DFT results

At the PBE+D3(BJ) level, hexagonal Mo1 Se1 Te1 [P6₃mc, no. 186] (-0.5% biaxial strain in the (0001) plane) shows a mean atomic volume of 22 Å^3/atom.
At the LAK level, rhombohedral Cd2 Ge1 O6 Sn1 [R3, no. 146] (remark: doubtful: it includes the strain energy of another functional's geometry) shows a ΔEf of -1.7 eV atom⁻¹.
According to PBEsol, rhombohedral Hf1 O6 Pb2 Ti1 [R3m, no. 160] has a mass density of 9.253 g/cm³, an average nearest-neighbor distance of 2.061 Å, a unit cell dimension a of 5.696 Å and a lattice constant c of 14.12 Å.
At the PET-OMat-S (machine-learned potential) level, hexagonal Ag4 Ge2 Zr3 [P6̄2m, no. 189] shows an elastic stiffness c44 of 66.17 GPa.
According to PBEsol, CoNi3Si8 [Cmmm] has a unit cell dimension a of 7.577 Å, a b of 10.67 Å, a lattice constant c of 3.796 Å, a mass density of 4.974 g/cm³ and an average nearest-neighbor distance of 2.301 Å.
According to MACE-MPA-0 (machine-learned potential), RbSn2Sb3O12 [R-3] has a bulk modulus K of 29 GPa.
According to PBEsol, trigonal Ge1 Si3 [P3m1, no. 156] (+1.6% uniaxial strain along [0001]) has a frequency of the lowest Γ-point optical mode (negative values denote imaginary frequencies) of 86.20 cm^-1.
At the MACE-MPA-0 (machine-learned potential) level, orthorhombic O8 Si3 W1 [Pmm2, no. 25] shows a mean atomic volume of 9 Å^3/atom.
At the r2SCAN level, γ-lithium thiophosphate shows a ΔEf of -1.1 eV atom⁻¹.
According to PET-OMat-S (machine-learned potential), cubic BaZrO3 [Pm-3m] has a frequency of the lowest Γ-point optical mode (negative values denote imaginary frequencies) of 100.2 cm^-1.
When In2S3 (R-3c) is measured, the volume is 21.83 Å³/atom (diffraction). According to LDA, rhombohedral indium sulfide [R3̄m, no. 166] has a mean atomic volume of 21 Å^3/atom.
At the PET-OMat-S+D3(BJ) (machine-learned potential) level, trigonal Se3 Te1 W2 [P3m1, no. 156] (-1% biaxial strain in the (0001) plane) shows a total energy per atom referenced to zero strain of 2.769 meV atom⁻¹ and a direction-averaged in-plane stress σip (positive for tension) of -2.144 GPa.